Sc2InN3 (P4/mmm) was studied in PET-MAD-S 1.6 (machine-learned potential), where its bulk elastic modulus equals 192 GPa.

fcc Cu was studied in GGA-PBEsol, where its bulk elastic modulus equals 168 GPa. Experimentally, it has a bulk modulus of 142 GPa (0 K).

RuFe (Cmmm) was studied in SevenNet-l3i5 (machine-learned potential), where its bulk elastic modulus equals 293 GPa.

Within MACE-MPA-0 (machine-learned potential), tetragonal RhCuAl<sub>2</sub> (P4/mmm) is found to have a bulk elastic modulus of 151 GPa.

cubic perovskite BaFeO<sub>3</sub> was studied in GGA-PBEsol, where its bulk elastic modulus equals 155 GPa. In experiments on it, the bulk modulus is 120 GPa (powder X-ray diffraction in a diamond-anvil cell to 50 GPa).

tetragonal TiTaC<sub>2</sub> (P4/mmm) was studied in PET-OMat-S (machine-learned potential), where its bulk elastic modulus equals 281 GPa.

Within GGA-PBEsol, rhombohedral AgNO<sub>3</sub> (R-3c) is found to have a bulk elastic modulus of 45 GPa. Experimentally, AgNO3 (Pbca) has a bulk modulus of 28.8 GPa.

Within MACE-MPA-0 (machine-learned potential), TiTaAl4 (Imma) is found to have a bulk elastic modulus of 141 GPa.

Within SevenNet-l3i5 (machine-learned potential), monoclinic NaAu<sub>7</sub>O<sub>4</sub> (C2/m) is found to have a bulk elastic modulus of 64 GPa.

Within SevenNet-0 (machine-learned potential), cubic HfPd<sub>5</sub> (F-43m) is found to have a bulk elastic modulus of 150 GPa.

orthorhombic SnO (Pmn2<sub>1</sub>) was studied in r2SCAN+rVV10, where its bulk elastic modulus equals 21 GPa. As measured, SnO (P4/nmm) has a bulk modulus of 35 GPa (powder, energy-dispersive X-ray diffraction under pressure).

Within SevenNet-l3i5 (machine-learned potential), Ti7CrN8 (P-3m1) is found to have a bulk elastic modulus of 274 GPa.

Within Stillinger-Weber (force field), trigonal ordered Zn<sub>0.5</sub>Hg<sub>0.5</sub>Se<sub>0.5</sub>Te<sub>0.5</sub> (P3m1) is found to have a bulk elastic modulus of 55 GPa.

rhombohedral PtAu (R-3m) was studied in GGA-PBE, where its bulk elastic modulus equals 192 GPa.

Within GGA-PBEsol, tetragonal Pb<sub>4</sub>SnSe<sub>5</sub> (I4/mmm) is found to have a bulk elastic modulus of 51 GPa.

Within EAM (force field), rhombohedral Fe<sub>2</sub>Co<sub>3</sub>Pt<sub>3</sub> (R-3m) is found to have a bulk elastic modulus of 265 GPa.

Within PET-OMat-S (machine-learned potential), monoclinic ScRh<sub>3</sub>Co<sub>3</sub>P<sub>4</sub> (Pm) is found to have a bulk elastic modulus of 198 GPa.

L12 TaIr3 (Pm-3m) was studied in PET-OMat-S (machine-learned potential), where its bulk elastic modulus equals 308 GPa.

RbSn2AsBr2 (P-6m2) (using the RbPb2AsBr2 cell parameters) was studied in GGA-PBEsol, where its bulk elastic modulus equals 26 GPa.

Within LDA, trigonal ordered MgCl<sub>1.5</sub>Br<sub>0.5</sub> (P3m1) is found to have a bulk elastic modulus of 27 GPa.

Within MACE-MPA-0 (machine-learned potential), monoclinic ordered YTa<sub>0.5</sub>Nb<sub>0.5</sub>O<sub>4</sub> (C2) is found to have a bulk elastic modulus of 141 GPa.

spinel Sn3N4 (Fd-3m) was studied in MACE-MPA-0 (machine-learned potential), where its bulk elastic modulus equals 163 GPa. When Sn3N4 (Fd-3m) is measured, the bulk modulus is 158 GPa (powder, high-pressure X-ray diffraction in argon).

tetragonal ordered Ca<sub>0.5</sub>Sr<sub>0.5</sub>SnO<sub>3</sub> (P4/mmm) was studied in LDA, where its bulk elastic modulus equals 175 GPa.

Within PET-OMat-S+D3(BJ) (machine-learned potential), VBr2 (P-3m1) (on the lattice of VI2) is found to have a bulk elastic modulus of 6 GPa.

CaIn2C2 (P2/m) was studied in WC, where its bulk elastic modulus equals 78 GPa.

Within GGA-PBEsol, tetragonal TaIrCo<sub>2</sub> (P4/mmm) is found to have a bulk elastic modulus of 298 GPa.

tetragonal ordered Sn<sub>0.5</sub>Ge<sub>0.25</sub>Si<sub>0.25</sub> (P-4m2) was studied in PET-MAD-S 1.6 (machine-learned potential), where its bulk elastic modulus equals 54 GPa.

Within EAM (force field), Fe2Co3Pt7Cu2 (P4mm) is found to have a bulk elastic modulus of 217 GPa.

orthorhombic Ir<sub>2</sub>NiRhAl<sub>8</sub> (C222) was studied in MACE-MPA-0 (machine-learned potential), where its bulk elastic modulus equals 71 GPa.

wurtzite CdSe (P6<sub>3</sub>mc) was studied in GGA-PBEsol, where its bulk elastic modulus equals 52 GPa. Measurements on it find a bulk modulus of 53 GPa.

Within GGA-PBEsol, tetragonal BaPbHf<sub>2</sub>O<sub>6</sub> (P4/mmm) is found to have a bulk elastic modulus of 178 GPa.

orthorhombic InGaAlP<sub>3</sub> (Imm2) (same cell size and shape as InGaAlAs<sub>3</sub>) was studied in PET-OMat-S (machine-learned potential), where its bulk elastic modulus equals 39 GPa.